Calculated properties

| crystal | space group | system | method | calculated band-gap energy [eV] | expt. |
|---|---|---|---|---|---|
| ordered InP₀.₂As₀.₈ | R3m | (11-20) surface plane, thickness t = 6.5 Å | PBE | 0.59 | - |
| B-Ta₂O₅ | C2/c | (001) surface plane, thickness t = 13.4 Å | PBEsol | 2.68 | bulk Ta2O5 (Amm2): band gap 4.0 eV (powder, diffuse reflectance) |
| VTaO₄ | I-4m2 | (100) surface plane, thickness t = 5.8 Å | PBEsol | 0.00 | - |
| ScInSiGeO₇ | P1 | - | HSE06 | 4.89 | - |
| NaAlSi | P4/nmm | (100) surface plane, thickness t = 12.3 Å | PBEsol | 0.00 | bulk NaAlSi (P4/nmm): band gap 0 eV (a metal, no gap) |
| Heusler NbRu₂Al | - | (110) surface plane, thickness t = 8.7 Å | r²SCAN | 0.00 | - |
| In₄AlP₂As₃ | I-4m2 | (100) surface plane, thickness t = 8.4 Å | PBEsol0 | 2.40 | - |
| β-Ga₂O₃ | - | - | HSE06@PBE | 4.02 | band gap 4.6 eV (beta, monoclinic, powder, 300 K, diffuse reflectance) |
| BNbO₄ | I4₁/amd | - | PW91 | 2.51 | - |
| orthorhombic BaCl₂ | - | - | PBE+D3 | 4.99 | - |
| In2PAs | P-4m2 | - | LAK | 0.80 | - |
| ZrTiSe4 | P2/m | sheet, 3 layers | PBE+D2 | 0.00 | - |
| Al₃PAs₂ | P3m1 | - | r²SCAN+D3(BJ) | 1.72 | - |
| Hf₂Zr₂Se₃S₅ | - | isolated sheet | HSE06 | 1.54 | - |
| LiSbSe₂ | Cm | (010) surface plane, thickness t = 8.6 Å | PBE | 0.43 | - |
| BeGeAs₂ | R3m | (11-20) surface plane, thickness t = 3.8 Å | PW91 | 0.91 | - |
| zinc-blende GaP | F-43m | (110) surface, 5.8 Å film | HSE06 | 1.12 | bulk GaP (zinc blende, F-43m): band gap 2.26 eV (indirect) |
| ordered Ga₀.₅Al₀.₅N | Cm | (010) surface plane, thickness t = 6.3 Å | HSE06@PBE | 3.45 | - |
| brookite TiO₂ | - | - | PBE | 2.34 | band gap 3.0 eV (brookite) |
| MnTiAsSb | P3m1 | (11-20) surface plane, thickness t = 3.7 Å | PBEsol | 0.00 | - |
| SrS | - | (001)-oriented film, around 9 angstroms thick, outermost strontium swapped out for calcium | PBEsol | 2.38 | - |
| Fe₂SbAsS₂ | P2₁ | - | r²SCAN | 0.81 | - |
| ZnGeBr₆ | R3 | isolated sheet, layer count 2 | PBE+D3(BJ) | 1.40 | - |
| Al₂Cu | P2/m | (001) surface plane, thickness t = 13.2 Å | r²SCAN | 0.00 | bulk Al2Cu (Al2Cu type, I4/mcm): band gap 0 eV (a metal, no gap) |
| gamma-MoC | - | (11-20) surface plane, thickness t = 8.7 Å | PBE | 0.00 | bulk MoC (phase not stated): band gap 0 eV (a metal, no gap) |
| ordered Cs₀.₈Rb₀.₂F | C2/m | (010) surface plane, thickness t = 4.3 Å | HSE06@PBE | 6.25 | - |
| ordered SnSe₀.₂₅S₁.₇₅ | P3m1 | - | rVV10 | 0.88 | - |
| 2H-SiC | P63mc | (11-20) surface, 6.2 Å film, hydrogen-capped | HSE06@PBE | 4.42 | bulk SiC (2H, P63mc): band gap 3.2 eV |
| In₂AlAs₃ | P3m1 | (11-20) surface plane, thickness t = 4.2 Å | HSE06@PBE | 2.28 | - |
| BiSb3Se4Te2 | Pm | sheet, 1 layer | HSE06 | 1.32 | - |
| beta-Si₃N₄ | - | - | HSE06 | 5.81 | Si3N4 (amorphous): band gap 5.0 eV (approximate value) |
| theta-Al2O3 | C2/m | - | HSE06 | 6.33 | band gap 7.4 eV (θ) |